Calculations on SrSn3O4 (P-62c) with HSE yield a volume of 18 Å^3/atom.
Calculations on ScIrRhGa (F-43m) with HSE yield a volume of 15 Å^3/atom.
Calculations on KPt2Se3 (R-3m) with r²SCAN yield a volume of 26 Å^3/atom.
Calculations on Cu2Fe2Te3S (C2) with GGA-PBEsol (remark: not the ground state) yield a volume of 21 Å^3/atom.
With GGA-PBEsol, we obtain for In3Al3N2As4 (P3m1) a volume of 21 Å^3/atom.
With PET-OMAD-S (machine-learned potential), we obtain for beta-tellurium trioxide (-1.5% uniaxial strain along [0001]) a volume of 12 Å^3/atom. As measured, unstrained TeO3 (R-3c) has a volume of 11.27 Å³/atom (diffraction).
With GFN1-xTB (tight binding), we obtain for fluorite-type cobalt disilicide (Fm-3m) (+1% biaxial strain in the (110) plane) a volume of 14 Å^3/atom. In experiments on unstrained CoSi2 (Fm-3m), the volume is 12.87 Å³/atom (diffraction).
Calculations on SrAg2PtGe (I4mm) with SG4 yield a volume of 21 Å^3/atom.
Calculations on InAlO3 (R3m) (+1% uniaxial strain along [11-20]) with PBEsol+D3(BJ) yield a volume of 11 Å^3/atom.
With SevenNet-l3i5 (machine-learned potential), we obtain for BaLaNi2Sb2 (P-3m1) a volume of 26 Å^3/atom.
Calculations on Sr2RuH6 (Fm-3m) (+1% biaxial strain in the (001) plane) with r2SCAN+D3(BJ)-ATM yield a volume of 12 Å^3/atom. In experiments on unstrained Sr2RuH6 (Fm-3m), the volume is 12.19 Å³/atom (diffraction).
Calculations on MgZnO2 (R-3m) with MACE-MPA-0 (machine-learned potential) yield a volume of 10 Å^3/atom.
With DFT-LDA, we obtain for V6CN5 (P-3m1) a volume of 8 Å^3/atom.
With PET-OMat-S (machine-learned potential), we obtain for HfSc5Ru4Ga2 (I4/mmm) a volume of 17 Å^3/atom.
With SevenNet-0 (machine-learned potential), we obtain for Rh3Sn (Pm-3m) a volume of 16 Å^3/atom.
With r²SCAN, we obtain for Heusler TiCo2Sn (Fm-3m) a volume of 14 Å^3/atom. Experimentally, TiCo2Sn (Fm-3m) has a volume of 14.02 Å³/atom (diffraction).